Hf2S (space group P63/mmc), -2.4% biaxial strain in the (10-10) plane | LDA | cell volume per atom 18.0 Å3/atom
Li2CdIn (space group F-43m) | HSE | computed band gap 0.00 eV
Mg2Y2Cu2As3P (space group Cm, monoclinic) | GGA-PBEsol (remark: without LO-TO splitting) | highest-frequency Γ mode without LO–TO splitting 343 cm⁻¹
Nb2ZnC (space group P63/mmc, hexagonal), +2% biaxial strain in the (10-10) plane, other dimensions held | GGA-PBEsol | lowest optical-branch frequency at the BZ center (negative for an imaginary mode) 63.85 cm⁻¹
Hf3Al5B (space group R32, rhombohedral) | GGA-PBEsol | DOS within ~0.4 eV of E_F 0.385 states/eV per atom | G_VRH 64.51 GPa | modulus of elasticity (Hill average) 165.1 GPa | Γ-point frequency of the computational cell's topmost phonon branch 469.4 cm⁻¹ | ν_VRH 0.279 | longitudinal acoustic velocity (polycrystalline average) 5.190 km/s
NbWO4 (space group Pm, monoclinic) | HSE06+D3(BJ) | DOS within ~0.4 eV of E_F 0.245 states/eV per atom
LiFeTi2O6 (space group R3, rhombohedral) | GGA-PBEsol (remark: not the ground state) | θ_D from the mean sound velocity 636.7 K
TaTiNb4Si4 (space group P4/m), +1% biaxial strain in the (001) plane | GGA-PBEsol | DOS within ~0.2 eV of E_F 0.570 states/eV per atom | E(ε) − E(0) 3.538 meV per atom | average of the two in-plane principal stresses (tension taken as positive) 3.645 GPa
VFeSb (space group P63/mmc, hexagonal), +3% uniaxial strain along [1-100] | optB86b-vdW | DOS within ~0.2 eV of E_F 1.412 states/eV per atom
In2GaAlSb3As (space group P1, triclinic) | HSE | Sb–neighbour distance averaged over the 4 closest atoms 2.741 Å
MoIr (space group P4/mmm) | r²SCAN+rVV10 | cell volume per atom 14.6 Å3/atom [experimental value: MoIr (Pmma): volume 14.64 Å³/atom (diffraction)]
strontium gallate (space group P21, monoclinic) | GAM (remark: doubtful) | m_h* (harmonic average over directions) 3.158 m₀
Nb4TiCN4 (space group P-6m2, hexagonal) | GGA-PBEsol | cell volume per atom 10.6 Å3/atom
HgHfF6 (space group R-3, rhombohedral) | r²SCAN (remark: doubtful: it relaxed to a cell whose proportions differ from the given one's by over 8%) | computed band gap 4.17 eV
Sc2NiBi (space group Amm2, orthorhombic) | r²SCAN-L | DOS within ~0.2 eV of E_F 0.563 states/eV per atom | ⟨v_F⟩ 2.894 10⁵ m/s
SnSiGe2 (space group Pmc21) | HISS | computed band gap 0.66 eV
CeCuOTe (space group P4/nmm) | mBEEF | magnetization M 0.25 μ_B/atom
Li2AgPSeS3 (space group Cm, monoclinic) | GGA-PBEsol | mean clamped-ion dielectric constant 6.019 | direction-averaged n(0) 2.453
As2Sb2S3Se3 (space group R3m, rhombohedral) | LDA | cell volume per atom 22.2 Å3/atom
SrPdMg (space group P-6m2, hexagonal) | BLYP | E_form -0.65 eV atom⁻¹
ordered Sr2Sb0.5As0.5 (space group Cmcm, orthorhombic) | r²SCAN+SOC | computed band gap 0.00 eV
HfWZr2C4 (space group Pmmm, orthorhombic) | r²SCAN | E_form -0.78 eV atom⁻¹
LaYV2O8 (space group I-4m2), at 6 GPa | r²SCAN | lattice parameter a 7.178 Å | unit-cell parameter c 6.356 Å | density 4.642 g cm⁻³ | average nearest-neighbor distance 1.805 Å | shortest La–X distance (X in the first shell) 2.362 Å | d_max from La to its first coordination shell 2.521 Å
Pb7SnS8 (space group P4/mmm, tetragonal) | GGA-PBEsol | G_VRH 32.39 GPa | modulus of elasticity (Hill average) 82.32 GPa | elastic stiffness constant C11 146.1 GPa | elastic stiffness constant C12 17.22 GPa | elastic stiffness constant C13 15.92 GPa | elastic stiffness constant C33 148.2 GPa
calcium fluoride (space group P-62m, hexagonal) | HSE06+BSE | binding energy E_b of the lowest-energy direct exciton 1.399 eV | energy of the first bright exciton 7.974 eV | refractive index n at 589 nm with electron-hole interaction 1.618 [experimental value: CaF2 (Fm-3m): exciton binding energy 1 eV (single crystal, from exciton peak to conduction band bottom, spectra accuracy about 0.6 eV, X-ray emission/quantum yield spectra); CaF2 (fluorite, Fm-3m): refractive index 1.433 (at 589 nm)]
GeSSe (space group P-3m1, trigonal) | r²SCAN+rVV10 (remark: doubtful: the gap is so narrow that the bands may be inverted) | average electron effective mass 0.31 m₀
InAl3P3As (space group Pm), on the lattice of GaAl3P3As | DD-RSH-CAM | computed band gap 2.18 eV
Rh2Sn3Ge (space group Fmm2) | GGA-PBEsol | cell volume per atom 18.4 Å3/atom
K2Cd2OSe2 (space group C2/m, monoclinic) | SevenNet-0 (machine-learned potential) (remark: without LO-TO splitting) | highest-frequency Γ mode without LO–TO splitting 481 cm⁻¹
K2CuIrH6 (space group P-3m1), +1% biaxial strain in the (0001) plane | r²SCAN | cell volume per atom 14.1 Å3/atom
PdNiSi2 (space group Pmn21, orthorhombic) | r²SCAN | cell volume per atom 13.4 Å3/atom
Cu4SiP (space group R-3m, rhombohedral) | r²SCAN | density 6.379 g cm⁻³ | average nearest-neighbor distance 2.356 Å | lattice parameter a 3.853 Å | unit-cell parameter c 19.03 Å | mean first-shell distance ⟨R⟩ for the Cu site 2.518 Å